{"formula": "planar-constrained hexagonal h-ZnO with 16.7% of the cations replaced by Na and 16.7% by Al", "case": "stress-free, one quasi-random Zn32Na8Al8O48 cell", "xc": "DFT-LDA", "remark": "not checked against measurements", "lattice constant a [Å]": 3.421, "lattice constant c [Å]": 4.294}
{"formula": "polar orthorhombic ZrO2 (space group Pca2_1) with 3.12% of the cations replaced by Sc and 1.56% of the anions replaced by F", "case": "stress-free, one quasi-random Zr31ScO63F cell", "xc": "HSE06 hybrid DFT", "remark": "not checked against measurements", "lattice constant a [Å]": 5.267, "lattice constant b [Å]": 5.056, "lattice constant c [Å]": 5.085}
{"formula": "yttrium-doped wurtzite AlN (50% of cation sites)", "case": "stress-free, one quasi-random Al24Y24N48 cell", "xc": "r2SCAN meta-GGA", "remark": "not checked against measurements", "lattice constant a [Å]": 3.515, "lattice constant c [Å]": 5.165}
{"formula": "wurtzite ZnO with 4.17% Na and 4.17% In on the cation sublattice", "case": "stress-free, one quasi-random Zn44Na2In2O48 cell", "xc": "r2SCAN meta-GGA", "remark": "not checked against measurements", "lattice constant a [Å]": 3.264, "lattice constant c [Å]": 5.232}
{"formula": "In3Pd5", "sg": "Pbam", "case": "axes c < a < b", "measured": "a = 5.6, b = 11.02, c = 4.239 Å (diffraction, on the paper's own axes)", "xc": "r2SCAN meta-GGA", "lattice constant a [Å]": 5.658, "lattice constant b [Å]": 11.141, "lattice constant c [Å]": 4.247}
{"formula": "lanthanum-doped wurtzite Al0.83Sc0.17N (8.33% of cation sites)", "case": "stress-free, one quasi-random Al36Sc8La4N48 cell", "xc": "DFT (PBEsol)", "remark": "not checked against measurements", "lattice constant a [Å]": 3.262, "lattice constant c [Å]": 5.079}
{"formula": "scandium-doped HfO2 in the polar Pca2_1 phase, Sc on 6.25% of cation sites with compensating V_O on 1.56% of O sites", "case": "(111) film at +3% biaxial strain, one quasi-random Hf30Sc2O63 cell", "xc": "r2SCAN+rVV10", "remark": "not checked against measurements", "lattice constant a [Å]": 5.293, "lattice constant b [Å]": 5.080, "lattice constant c [Å]": 5.105}
{"formula": "CrB-type ScSi", "measured": "a = 3.988, b = 9.882, c = 3.659 Å (powder, experimental cell quoted from ICSD 42946, on the paper's own axes)", "xc": "DFT (PBEsol)", "lattice constant a [Å]": 3.9473, "lattice constant b [Å]": 9.8217, "lattice constant c [Å]": 3.6393}